Calculated properties

IrCo2Ni [Pmm2] | PET-OMat-S (machine-learned potential) | formation energy from the elements 0.02 eV/atom
KTiSSe [Pmm2, No. 25] | DFT (LDA) | formation energy from the elements -1.08 eV/atom
pyrite-type PtP2 [Pa-3] | DFT (PBE) (remark: doubtful: it includes the strain energy of another functional's geometry) | formation energy from the elements -0.71 eV/atom
LaGe2 [P-3m1] | PET-OMat-S (machine-learned potential) | formation energy from the elements -0.66 eV/atom
palladium metaarsenate [P-31m, No. 162] | MS2 (remark: doubtful: it includes the strain energy of another functional's geometry) | formation energy from the elements -1.07 eV/atom
Cd3Se2Te [I4/mmm] | PET-OMat-S (machine-learned potential) | formation energy from the elements -0.40 eV/atom
RuCoIrSi6 [Imm2] | LAK (remark: doubtful: it includes the strain energy of another functional's geometry) | formation energy from the elements -0.30 eV/atom
Sn2Si7C [P1] | SevenNet-l3i5 (machine-learned potential) (remark: doubtful: it relaxed to a cell whose proportions differ from the given one's by over 8%) | formation energy from the elements 0.24 eV/atom
vacancy-ordered double perovskite rubidium hexachlorostannate [Fm-3m, No. 225] | DFT (r2SCAN) | formation energy from the elements -1.74 eV/atom [expt.: formation enthalpy -1529 kJ/mol (powder, 298 K, solution calorimetry)]
TaScS2 [P-6m2] | PET-OMAD-S (machine-learned potential) | formation energy from the elements -1.06 eV/atom
YAlN2 [C2/m, No. 12] | PET-OMAD-S (machine-learned potential) | formation energy from the elements -1.43 eV/atom
ordered Ga0.5Al0.5As0.5Sb0.5 [P3m1, No. 156] | DFT (PBEsol) | formation energy from the elements -0.18 eV/atom
Zr5SiN8 [I-4] | DFT (PBEsol) (remark: doubtful: it includes the strain energy of another functional's geometry) | formation energy from the elements -1.46 eV/atom
Ca2TiSnO6 [Pmm2, No. 25] | DFT (PBEsol) (remark: doubtful: it includes the strain energy of another functional's geometry) | formation energy from the elements -2.67 eV/atom
ordered Hf0.4Zr0.6C [R-3m, No. 166] | MACE-MPA-0 (machine-learned potential) | formation energy from the elements -0.94 eV/atom
Ga2AlN3 [P3m1, No. 156], ordered P3m1 structure with 17% unlike-atom pairs | PW91 (remark: doubtful: it includes the strain energy of another functional's geometry) | formation energy from the elements -0.71 eV/atom